Na2RuClBr5 in I4mm by r²SCAN -> volume 31.3 Å³/atom
anatase TiO2 in I41/amd by PBEsol -> theoretical band gap 2.08 eV; vs lab value: band gap = 3.2 eV (anatase)
lithium strontium copper fluoride LiSrCuF6 in P312, +0.75% strain applied along the [1-100] axis by r²SCAN+D4 -> largest spin moment on one atom 1.238 μB, energy relative to the unstrained cell 0.125 meV/atom, uniaxial stress, positive in tension 0.413 GPa
SnPb3S8 in P422 by r²SCAN -> density 5.863 g/cm³, mean distance to the nearest neighbour 2.413 Å, lattice constant a 6.132 Å, lattice constant c 7.507 Å, mean distance from Pb to its 8 nearest neighbours 3.092 Å, mean distance from Sn to its 8 nearest neighbours 3.051 Å
copper cadmium zinc oxide CuCdZnO3 in P-3m1 by PBEsol -> formation energy -0.88 eV/atom
CsKSb2SSe3 in P1, -1.5% biaxial strain in the (001) plane by r²SCAN -> lowest optical phonon at the zone centre (negative if imaginary) 27.39 cm⁻¹, mean electronic relative permittivity 5.222, long-wavelength refractive index (mean over directions) 2.285
barium beryllium tin oxide BaBeSnO4 in Cm by CAM-B3LYP -> theoretical band gap 7.54 eV
Pd-Cu-Al compound Pd2CuAl in Cmmm by r²SCAN-L (remark: doubtful: it includes the strain energy of another functional's geometry) -> formation energy -0.55 eV/atom
potassium hexafluoroarsenate(V) in R-3, +1.5% strain applied along the [0001] axis by r²SCAN -> lattice constant a 7.284 Å, lattice constant c 7.277 Å, density 3.397 g/cm³, mean distance to the nearest neighbour 1.879 Å, shortest distance from F to its first shell of neighbours 1.741 Å, longest distance from F to its first shell of neighbours 1.741 Å; vs lab value: unstrained KAsF6 (R-3): a = 7.39 Å (single crystal, single-crystal XRD)
Ca2ScIO6 in R3 by HSE06 (remark: without LO-TO splitting) -> highest zone-center phonon frequency 692 cm-1
strontium aluminum iron oxide Sr6AlFeO2 in Fm-3m by PBEsol+SOC -> density of states within about 0.2 eV of the Fermi level 1.101 states/eV per atom, largest spin moment on one atom 2.736 μB, largest orbital moment on one atom, in size 0.187 μB
Zn3S2Te in P3m1 by PBEsol -> shear modulus (Hill average) 29.69 GPa, Young's modulus (Hill average) 77.31 GPa, elastic constant C11 111.3 GPa, elastic constant C12 43.01 GPa, elastic constant C13 38.34 GPa